Compound  Symmetry  System  measured  Functional  Result
rock-salt LaS  Fm-3m  -  a = 5.854 Å (cubic), density 5.61 g/cm³ (x-ray)  PBEsol  unit-cell edge length a 5.806 Å; theoretical density 5.803 g/cm^3; average nearest-neighbor distance ⟨dNN⟩ 2.903 Å; min. S–1NN distance 2.903 Å; distance from S to its farthest first-shell neighbor 2.903 Å
NbTaSi  #156  -  -  PBEsol  unit-cell edge length a 3.314 Å; unit-cell parameter c 5.424 Å; theoretical density 9.718 g/cm^3; average nearest-neighbor distance ⟨dNN⟩ 2.539 Å
shandite-type Sn2Ni3S2  #166  -  a = 5.464, c = 13.196 Å (diffraction), density 6.97 g/cm³ (rhombohedral, calculated from X-ray cell)  PBEsol  unit-cell edge length a 5.424 Å; unit-cell parameter c 13.03 Å; theoretical density 7.168 g/cm^3; average nearest-neighbor distance ⟨dNN⟩ 2.315 Å; min. Sn–1NN distance 2.677 Å; distance from Sn to its farthest first-shell neighbor 2.851 Å
AlSc2N3  #139  -  -  r²SCAN  unit-cell edge length a 3.119 Å; unit-cell parameter c 13.01 Å; theoretical density 4.170 g/cm^3; average nearest-neighbor distance ⟨dNN⟩ 2.087 Å
Ge2Si  #141  (001) plane strained biaxially by +1%  -  PBEsol  unit-cell edge length a 4.002 Å; unit-cell parameter c 16.63 Å; theoretical density 4.324 g/cm^3; average nearest-neighbor distance ⟨dNN⟩ 2.420 Å; min. Ge–1NN distance 2.420 Å; distance from Ge to its farthest first-shell neighbor 2.461 Å
YAlN2  P3m1  -3% biaxial strain in the (0001) plane  -  PBEsol  unit-cell edge length a 3.358 Å; unit-cell parameter c 5.598 Å; theoretical density 4.371 g/cm^3; average nearest-neighbor distance ⟨dNN⟩ 1.967 Å; min. Al–1NN distance 1.864 Å; distance from Al to its farthest first-shell neighbor 2.011 Å
diamond cubic Si  Fd-3m  -  a = 5.435 Å, density 2.33 g/cm³ (diamond type)  PBEsol  unit-cell edge length a 5.432 Å; theoretical density 2.328 g/cm^3; average nearest-neighbor distance ⟨dNN⟩ 2.352 Å; min. Si–1NN distance 2.352 Å; distance from Si to its farthest first-shell neighbor 2.352 Å
CsCl-type rhodium aluminide  -  -  a = 2.981 Å (B2), density 8.1 g/cm³ (X-ray)  PBEsol  unit-cell edge length a 2.972 Å; theoretical density 8.216 g/cm^3; average nearest-neighbor distance ⟨dNN⟩ 2.574 Å; min. Rh–1NN distance 2.574 Å; distance from Rh to its farthest first-shell neighbor 2.574 Å
A15 AuZr3  -  -  a = 5.482 Å (A15)  PBEsol  unit-cell edge length a 5.448 Å; theoretical density 9.668 g/cm^3; average nearest-neighbor distance ⟨dNN⟩ 2.804 Å
antifluorite Na2Se  Fm-3m  -  a = 6.799 Å (C1), density 2.625 g/cm³ (283 K)  PBEsol  unit-cell edge length a 6.779 Å; theoretical density 2.664 g/cm^3; average nearest-neighbor distance ⟨dNN⟩ 2.935 Å
delafossite CuScO2  #166  -  a = 3.22, c = 17.1 Å (3-layer polytype, powder)  PBEsol  unit-cell edge length a 3.199 Å; unit-cell parameter c 16.96 Å; theoretical density 4.657 g/cm^3; average nearest-neighbor distance ⟨dNN⟩ 1.888 Å
zinc-blende GaAs  F-43m  at 4 GPa  GaAs (F-43m) at ambient pressure: density 5.32 g/cm³ (semi-insulating); GaAs (zincblende, F-43m) at ambient pressure: a = 5.653 Å (table headed low temperature)  PBEsol  unit-cell edge length a 5.565 Å; theoretical density 5.573 g/cm^3; average nearest-neighbor distance ⟨dNN⟩ 2.410 Å; min. As–1NN distance 2.410 Å; distance from As to its farthest first-shell neighbor 2.410 Å; volumetric change -4.970 %
half-Heusler SnAuSc  #216  at p = 0.5 GPa  SnAuSc (MgAgAs type, F-43m) at ambient pressure: a = 6.422 Å (X-ray powder diffraction)  PBEsol  unit-cell edge length a 6.410 Å; theoretical density 9.094 g/cm^3; average nearest-neighbor distance ⟨dNN⟩ 2.776 Å; min. Au–1NN distance 2.776 Å; distance from Au to its farthest first-shell neighbor 2.776 Å; volumetric change -0.464 %
hexagonal lanthana  -  uniaxial strain ∥ [0001]: -1.2%  unstrained La2O3 (P-3m1): a = 3.93, c = 6.12 Å (powder X-ray diffraction), density 6.51 g/cm³ (approximate)  PBEsol  unit-cell edge length a 3.922 Å; unit-cell parameter c 5.973 Å; theoretical density 6.800 g/cm^3; average nearest-neighbor distance ⟨dNN⟩ 2.422 Å; min. O–1NN distance 2.355 Å; distance from O to its farthest first-shell neighbor 2.694 Å
hexagonal close-packed osmium  -  at p = 6 GPa  Os (P63/mmc) at ambient pressure: a = 2.734, c = 4.32 Å (299 K); Os (hexagonal, P63/mmc) at ambient pressure: density 22.6 g/cm³  PBEsol  unit-cell edge length a 2.716 Å; unit-cell parameter c 4.293 Å; theoretical density 23.05 g/cm^3; average nearest-neighbor distance ⟨dNN⟩ 2.658 Å; min. Os–1NN distance 2.658 Å; distance from Os to its farthest first-shell neighbor 2.716 Å
w-aluminum nitride  -  (0001) plane strained biaxially by +2%  AlN (hexagonal, P63mc): a = 3.111, c = 4.974 Å (ceramic, after sintering at 4.95 GPa and 1700 C, X-ray diffraction); unstrained AlN (hexagonal, P63mc): density 3.26 g/cm³ (theoretical)  PBEsol  unit-cell edge length a 3.183 Å; unit-cell parameter c 4.930 Å; theoretical density 3.146 g/cm^3; average nearest-neighbor distance ⟨dNN⟩ 1.914 Å; min. N–1NN distance 1.914 Å; distance from N to its farthest first-shell neighbor 1.919 Å
L10 CuAu  -  at p = 6 GPa  CuAu (tetra-auricupride, P4/mmm) at ambient pressure: density 15.03 g/cm³; CuAu (P4/mmm) at ambient pressure: a = 2.8, c = 3.67 Å (diffraction)  PBEsol  unit-cell edge length a 2.798 Å; unit-cell parameter c 3.517 Å; theoretical density 15.71 g/cm^3; average nearest-neighbor distance ⟨dNN⟩ 2.647 Å; min. Au–1NN distance 2.647 Å; distance from Au to its farthest first-shell neighbor 2.798 Å
epsilon-titanium hydride  -  at p = 12 GPa  TiH2 (tetragonal, I4/mmm) at ambient pressure: density 3.9 g/cm³; TiH2 (ε, face-centred tetragonal, I4/mmm) at ambient pressure: a = 4.44 Å (face-centred tetragonal cell, cathodically formed hydride layer)  PBEsol  unit-cell edge length a 3.126 Å; unit-cell parameter c 3.982 Å; theoretical density 4.258 g/cm^3; average nearest-neighbor distance ⟨dNN⟩ 1.853 Å; min. H–1NN distance 1.853 Å; distance from H to its farthest first-shell neighbor 2.210 Å
anti-NiAs-type niobium nitride  -  (0001) plane strained biaxially by +1%  unstrained NbN (fcc, Fm-3m): density 8.41 g/cm³ (from lattice parameter); unstrained NbN (δ', anti-NiAs type, P63/mmc): a = 2.967, c = 5.547 Å  PBEsol  unit-cell edge length a 2.988 Å; unit-cell parameter c 5.477 Å; theoretical density 8.383 g/cm^3; average nearest-neighbor distance ⟨dNN⟩ 2.203 Å; min. Nb–1NN distance 2.203 Å; distance from Nb to its farthest first-shell neighbor 2.203 Å
AlB2-type yttrium diboride  #191  at p = 12 GPa  YB2 (AlB2 type, P6/mmm) at ambient pressure: a = 3.3 Å, density 5.05 g/cm³ (calculated from the unit cell)  PBEsol  unit-cell edge length a 3.205 Å; unit-cell parameter c 3.747 Å; theoretical density 5.506 g/cm^3; average nearest-neighbor distance ⟨dNN⟩ 2.111 Å; min. B–1NN distance 1.850 Å; distance from B to its farthest first-shell neighbor 1.850 Å
L12 In3Y  -  -  a = 4.594 Å (300 K, X-ray diffraction)  PBEsol  unit-cell edge length a 4.566 Å; theoretical density 7.560 g/cm^3; average nearest-neighbor distance ⟨dNN⟩ 3.229 Å
niobium monoxide  #221  at p = 1.5 GPa  NbO (Pm-3m) at ambient pressure: a = 4.21 Å (X-ray diffraction); NbO (fcc, Pm-3m) at ambient pressure: density 7.26 g/cm³  PBEsol  unit-cell edge length a 4.180 Å; theoretical density 7.426 g/cm^3; average nearest-neighbor distance ⟨dNN⟩ 2.090 Å; min. O–1NN distance 2.090 Å; distance from O to its farthest first-shell neighbor 2.090 Å; volumetric change -0.566 %
titanium orthosilicate  #119  uniaxial strain ∥ [110]: +1.2%  -  PBEsol  unit-cell edge length a 3.610 Å; unit-cell parameter c 9.300 Å; theoretical density 3.834 g/cm^3; average nearest-neighbor distance ⟨dNN⟩ 1.801 Å; min. Ti–1NN distance 1.895 Å; distance from Ti to its farthest first-shell neighbor 2.019 Å
beta-sodium azide  -  (0001) plane strained biaxially by +1.6%  unstrained NaN3 (F5_1, trigonal, R-3m): density 1.846 g/cm³; unstrained NaN3 (R-3m): a = 3.646, c = 15.223 Å (diffraction)  r²SCAN  unit-cell edge length a 3.644 Å; unit-cell parameter c 15.17 Å; theoretical density 1.856 g/cm^3; average nearest-neighbor distance ⟨dNN⟩ 1.509 Å; min. Na–1NN distance 2.499 Å; distance from Na to its farthest first-shell neighbor 2.499 Å